NdCrO₄ in I4₁/amd was studied in PBE0 (remark: 4f moments left out), where its maximum atomic magnetic moment μ_max equals 0.74 μB, its spontaneous magnetization equals 0.00 T and its lowest energy among non-FM spin configurations, referenced to FM equals -17 meV per magnetic atom. Experimentally, NdCrO4 (I41/amd) has an ordered moment of 0.66 μB (for Cr, at 2 K, by neutron diffraction, on a powder).

Heusler Co₂FeGe was studied in DFT-r2SCAN, where its maximum atomic magnetic moment μ_max equals 3.12 μB, its spontaneous magnetization equals 1.51 T and its spin polarization ratio at the Fermi energy (absolute value) equals 100 %. In the lab, it shows a saturation moment per atom of 1.385 μB (full-Heusler).

Within r2SCAN+rVV10, Y₅Ga₃ in P6₃/mcm is found to have a maximum atomic magnetic moment μ_max of 0.08 μB, a spontaneous magnetization of 0.05 T and a spin polarization ratio at the Fermi energy (absolute value) of 2 %.

TcSi₇O₁₆ in P1 was studied in DFT-r2SCAN (remark: the magnetic order is undecided), where its maximum atomic magnetic moment μ_max equals 0.50 μB, its spontaneous magnetization equals 0.03 T and its lowest energy among non-FM spin configurations, referenced to FM equals 0.0 meV per magnetic atom.

Within DFT-r2SCAN, Li₂MnSnO₄ in I4̄m2 is found to have a maximum atomic magnetic moment μ_max of 4.11 μB, a spontaneous magnetization of 0.00 T and a lowest energy among non-FM spin configurations, referenced to FM of -59 meV per magnetic atom.

K₂₄Ag₇TiF₄₈ in P1̄ was studied in DFT-r2SCAN (remark: the magnetic order is undecided), where its maximum atomic magnetic moment μ_max equals 0.96 μB, its spontaneous magnetization equals 0.08 T and its lowest energy among non-FM spin configurations, referenced to FM equals -1 meV per magnetic atom.

In₈Cr(PF₆)₇F₆ in P1 was studied in DFT-r2SCAN (remark: the magnetic order is undecided), where its maximum atomic magnetic moment μ_max equals 2.30 μB, its spontaneous magnetization equals 0.01 T and its lowest energy among non-FM spin configurations, referenced to FM equals 0.0 meV per magnetic atom.

MnFe14Ge in Cmmm was studied in DFT-r2SCAN, where its maximum atomic magnetic moment μ_max equals 3.08 μB, its spontaneous magnetization equals 2.41 T, its spin polarization ratio at the Fermi energy (absolute value) equals 48 % and its lowest energy among non-FM spin configurations, referenced to FM equals 15 meV per magnetic atom.